## 10H-zinc sulphide (P63mc, #186)
HSE06@PBE results
calculated smallest direct gap: 3.176 eV
observed: ZnS (sphalerite, F-43m): band gap 3.6 eV (at Γ)

## RuPt (R-3m, #166)
r²SCAN results
volume: 14 Å³ per atom

## NbRh3 (Pm-3m)
GGA-PBEsol results
density of states within about 0.2 eV of the Fermi level: 0.550 states/eV per atom
mean Fermi velocity: 5.309 10⁵ m/s
Drude plasma energy (mean over directions): 5.741 eV
resistivity times mean free path, ρλ (mean over directions): 9.241 10⁻¹⁶ Ω m²

## BaCaZr2O6 (Amm2, #38)
GGA-PBE results
formation energy: -3.2 eV per atom

## YGa2N3 (Immm, #71)
LDA results
electron effective mass: 0.13 electron masses

## InAl4P3As2 (R3m, #160), biaxially strained by +0.8% in the (0001) plane
GGA-PBE results
strain normal to the (0001) plane: -0.401 %

## InGaAl2O6 (R3)
revPBE results
electron effective mass: 0.32 electron masses

## LiRh (P-6m2, #187), biaxially strained by -3% in the (0001) plane
GGA-PBEsol results
density of states within about 0.2 eV of the Fermi level: 0.658 states/eV per atom
mean Fermi velocity: 4.898 10⁵ m/s
energy relative to the unstrained cell: 35.35 meV/atom
mean in-plane stress, positive in tension: -15.47 GPa

## VSnS2Se2 (P3m1, #156), under biaxial strain of +1.6% in the (0001) plane, other dimensions fixed
PBE+D3(BJ) results
mean distance to the nearest neighbour: 2.536 Å
shortest distance from Se to its first shell of neighbours: 2.576 Å
longest distance from Se to its first shell of neighbours: 2.666 Å

## tetragonal perovskite BTO, biaxially strained by +0.75% in the (100) plane
PET-MAD-S 1.6 (machine-learned potential) results
volume: 13 Å³ per atom
observed: unstrained BaTiO3 (P4mm): volume 12.85 Å³/atom (diffraction)

## Sr3Ga (Fm-3m, #225)
GGA-PBEsol results
bulk modulus: 18 GPa

## ordered PbS0.125Te0.875 (Pmmm, #47)
GGA-PBEsol results
lattice constant a: 4.506 Å
lattice constant b: 9.017 Å
lattice constant c: 12.78 Å
density: 8.262 g/cm³
mean distance to the nearest neighbour: 3.143 Å

## palladium ditelluride (PdTe2) (Pa-3, #205), at p = 4 GPa
GGA-PBE results
volume: 24 Å³ per atom
observed: PdTe2 (P-3m1) at ambient pressure: volume 23.90 Å³/atom (113 K, diffraction)

## AlB3P4 (Imm2, #44)
PBE+D3(BJ) results
formation energy: 0.2 eV per atom

## Mg2ZnSe2Te (Immm)
PET-OMat-S (machine-learned potential) results
lowest optical phonon at the zone centre (negative if imaginary): -57.51 cm⁻¹

## α-cristobalite silica, at p = 3 GPa
PBE+D3(BJ)-ATM results
volume: 12 Å³ per atom
observed: SiO2 (P41212) at ambient pressure: volume 14.40 Å³/atom (338 K, diffraction)